Computed values

Calculations on YCu2Er (space group Fm-3m) with DFT (PBEsol) yield an E_form of -0.24 eV/atom.
Calculations on B3 zinc monoxide with DFT (PBEsol) yield a bulk modulus B of 145 GPa. In the lab, ZnO (wurtzite (B4), P63mc) shows a bulk modulus of 144 GPa (ultrasonic pulse technique).
Calculations on a (001) thin film of PtCu2Al2 (film thickness ca. 13 Å, Miller indices {110} in the underlying tetragonal lattice, Co substitution at the outermost Cu positions) with DFT (PBE) yield a total magnetic moment per atom of 0.12 Bohr magnetons per atom.
With DFT (r2SCAN), we obtain for pyrite-type palladium disulfide (remark: doubtful: it includes the strain energy of another functional's geometry) an E_form of -0.29 eV/atom. In the lab, PdS2 (Pbca) shows a formation enthalpy of -78 kJ/mol (give or take 0.044, at 298 K).
With hybrid DFT (HSE06), we obtain for the PdSeS (010) surface (space group Pca2_1) (17.6 Å slab) a CBM depth below vacuum of 4.33 eV.
Calculations on the matlockite-type BaFCl (100) surface (space group P4/nmm) (10.9 Å slab) with DFT (PBE) yield a CBM depth below vacuum of 1.15 eV.
Calculations on a freestanding sheet of nickel hexathiohypodiphosphate (NiPS3) (space group C2/m) (2 ML) with PBE+D3(BJ) (remark: not the ground state) yield a mean density of states in a window of roughly ±0.2 eV centred on E_F of 0.246 states/eV per atom, a spin polarization near the Fermi level of -3.22 % and a maximum local spin moment of 1.233 μB.
Calculations on PtPdSi2 (space group Pm) with RPBE yield a mean density of states in a window of roughly ±0.4 eV centred on E_F of 0.273 states/eV per atom.